First-principles data

| Crystal | Space group | Case | experiment | Functional | Remark | Calculated E_gap [eV] |
|---|---|---|---|---|---|---|
| Sn3PbS2Se2 | - | atomically thin sheet, biaxial in-plane strain ε = +1.5% | - | GGA-PBEsol | - | 1.17 |
| K5PS4Cl2 | Amm2, no. 38 | - | - | HSE | - | 3.82 |
| InGaO3 | R32 | - | InGaO3 (β-Ga2O3 type, C2/m): band gap = 3.3 eV (approximate) | GGA-PBEsol | - | 1.59 |
| SrPbZr2O6 | Pmm2, no. 25 | with the lattice vectors of CaPbZr2O6 | - | HSE06@PBE | - | 4.76 |
| pyrochlore Yb2Ti2O7 | - | - | - | GGA-PBE | - | 0.00 |
| ordered Sc0.75In0.25N | Pm-3m, no. 221 | under an applied pressure of 5 GPa | - | HSE | - | 1.25 |
| Ge2Si5 | Cm, no. 8 | under an applied pressure of 1 GPa | - | HSE | - | 1.13 |
| BaSrTi2O6 | Fm-3m, no. 225 | (001)-plane biaxial strain: +1.5% | Ba0.5Sr0.5TiO3 (alloy, Pm-3m): optical gap = 3.2 eV (film, spin-coated at 8000 rpm on Si(100), annealed 850 C, reflectance Tauc plot) | PBE0 | - | 3.85 |
| KLaZr2O6 | Fm-3m | - | - | PBEsol+U | - | 2.43 |
| rock-salt CsF | - | - | band gap = 9.9 eV | r²SCAN | - | 6.17 |
| CoFe | P-6m2 | -1% uniaxial strain along [0001] | unstrained CoFe (phase not stated): band gap = 0 eV (metallic, no gap) | GGA-PBEsol | doubtful | 0.00 |
| Mg4Zn3O7 | Cm, no. 8 | under uniaxial strain of +1.5% in the [001] direction | - | LDA | - | 2.59 |